{"compound": "CSi3", "space_group": "R3m", "method": "optB86b-vdW", "computed band gap [eV]": 0.0}
{"compound": "Ag1 As2 Cu1 S2", "space_group": "No. 31", "system": "ε_biax = +1% in the (001) plane, all other strains zero", "method": "LDA", "density of states within about 0.4 eV of the Fermi level [states/eV per atom]": 0.091}
{"compound": "K2 Nb1 O6 Ta1", "space_group": "No. 99", "method": "PBE", "lattice constant a [Å]": 4.011, "lattice constant c [Å]": 8.220, "density [g/cm³]": 5.625, "mean distance to the nearest neighbour [Å]": 2.119}
{"compound": "Cu1 Mg1 O2", "space_group": "No. 187", "method": "PBEsol", "density of states at the Fermi level [states/eV per atom]": 0.474, "mean Fermi velocity [10⁵ m/s]": 2.820, "spin polarisation near the Fermi level [%]": 20.79, "largest spin moment on one atom [μB]": 0.230}
{"compound": "Pb1 Si3 Sn6", "space_group": "No. 8", "method": "r2SCAN", "density [g/cm³]": 5.442, "mean distance to the nearest neighbour [Å]": 2.593, "lattice constant a [Å]": 22.85, "lattice constant b [Å]": 4.427, "lattice constant c [Å]": 6.285, "β of the conventional cell [°]": 105.6}
{"compound": "Cu2 Hf1 S4 Zn1", "space_group": "No. 82", "system": "[110] axis strained by +2%, remaining dimensions unchanged", "method": "PET-OMAD-S (machine-learned potential)", "energy relative to the unstrained cell [meV/atom]": 2.594, "uniaxial stress, positive in tension [GPa]": 2.188}
{"compound": "Cs2 F6 Na1 Sc1", "space_group": "No. 225", "system": "with the lattice vectors of Cs2NaMnF6", "method": "PBE", "computed band gap [eV]": 7.0}
{"compound": "B1 ZrN", "method": "LDA", "density of states within about 0.2 eV of the Fermi level [states/eV per atom]": 0.323, "mean Fermi velocity [10⁵ m/s]": 10.45}
{"compound": "tetragonal BaO2", "space_group": "I4/mmm", "system": "-1% uniaxial strain along [100]", "method": "PBEsol", "static dielectric constant": 16, "measured": "unstrained BaO2 (C11, I4/mmm): static permittivity = 10.7 (at 2 MHz)"}
{"compound": "rutile WO2", "space_group": "No. 136", "method": "PBEsol", "volume [Å³/atom]": 11, "measured": "WO2 (P21/c): volume = 11.09 Å³/atom (diffraction)"}
{"compound": "Hf1 Mg4 O8 Ti1", "space_group": "No. 17", "system": "(001) biaxial strain, ε = +0.8%", "method": "HSE06", "computed smallest direct gap [eV]": 5.374}
{"compound": "Co1 Ge2 Pd3 Si2", "space_group": "No. 6", "system": "at 6 gigapascals", "method": "optB88-vdW", "volume [Å³/atom]": 15}
{"compound": "F6 Mg1 Pb1", "space_group": "No. 123", "method": "PBE+D3(BJ)", "density [g/cm³]": 3.920, "mean distance to the nearest neighbour [Å]": 2.081, "lattice constant a [Å]": 4.218, "lattice constant c [Å]": 8.225, "mean distance from the Mg site to its 6 nearest neighbours [Å]": 2.089}
{"compound": "cubic HfO2", "space_group": "No. 225", "method": "PBE", "computed band gap [eV]": 4.0, "measured": "HfO2 (monoclinic, P21/c): band gap = 5.7 eV"}
{"compound": "Al1 As2 Ga2 P1", "space_group": "No. 156", "system": "ε_[0001] = -2.4%, uniaxial", "method": "PBE", "energy relative to the unstrained cell [meV/atom]": 5.406, "uniaxial stress, positive in tension [GPa]": -3.183}
{"compound": "Mo2 Re1 S3 Se3", "system": "two-dimensional crystal, +2% in-plane biaxial strain", "method": "MS2", "remark": "doubtful", "work function [eV]": 4.3}
{"compound": "P1 S4 Sc1", "space_group": "No. 82", "method": "LDA", "remark": "doubtful: the cell is unstable against strain in DFT", "elastic constant C11 [GPa]": 57.07, "elastic constant C12 [GPa]": 17.04, "elastic constant C13 [GPa]": 12.99, "elastic constant C33 [GPa]": 27.72, "elastic constant C44 [GPa]": 16.98}
{"compound": "Co2 Fe1 Ga1", "space_group": "No. 65", "system": "(001) biaxial strain, ε = +2%", "method": "PBEsol", "lattice constant a [Å]": 5.728, "lattice constant b [Å]": 11.54, "lattice constant c [Å]": 2.800, "density [g/cm³]": 8.735, "mean distance to the nearest neighbour [Å]": 2.446, "shortest distance from Fe to its first shell of neighbours [Å]": 2.432}
{"compound": "Pb1 Se1 Te1 Zn1", "space_group": "No. 156", "method": "r2SCAN", "volume [Å³/atom]": 33}
{"compound": "Cs1 H2 O4 Sb1", "space_group": "No. 4", "method": "PBE", "remark": "without LO-TO splitting", "highest zone-center phonon frequency [cm-1]": 2390}
{"compound": "Al1 O2 Tl1", "space_group": "No. 227", "method": "LDA", "computed smallest direct gap [eV]": 2.372}
{"compound": "As6 Ga1 In6 Sb1", "space_group": "No. 160", "system": "at 1 gigapascals", "method": "r2SCAN", "lattice constant a [Å]": 4.300, "lattice constant c [Å]": 73.67, "density [g/cm³]": 5.617, "mean distance to the nearest neighbour [Å]": 2.605, "shortest distance from In to its first shell of neighbours [Å]": 2.630, "longest distance from In to its first shell of neighbours [Å]": 2.820}
{"compound": "Cr1 F7 K3", "space_group": "No. 127", "system": "AFM, alternating (100) planes", "method": "vdW-DF2", "computed smallest direct gap [eV]": 0.220}
{"compound": "LiIrZn2", "space_group": "Fm-3m", "method": "PBEsol", "formation energy [eV/atom]": -0.3}